Calculated properties

orthorhombic Hf3N2O3 (Cmcm, no. 63); rSCAN; hole effective mass (harmonic mean over directions): 0.976 m0
orthorhombic CoWP (Pnma, no. 62); DFT-PBE; lattice parameter a: 5.786 Å; lattice parameter b: 3.754 Å; cell parameter along the c axis: 6.747 Å; ρ_calc: 12.41 g cm⁻³; average nearest-neighbor distance ⟨d_NN⟩: 2.251 Å; shortest W–X distance (X in the first shell): 2.382 Å
hexagonal ZnSe (P63mc, no. 186), in the unit cell of ZnS; DFT-PBE; computed band gap: 1.79 eV [experimental value: unstrained ZnSe (wurtzite, P63mc): band gap 2.8 eV (300 K, direct)]
tetragonal MnGa2S4 (I-4, no. 82), non-spin-polarized; DFT-PBEsol; average volume per atom: 20.0 A^3/atom [experimental value: MnGa2S4 (C2/c): volume 20.77 Å³/atom (diffraction)]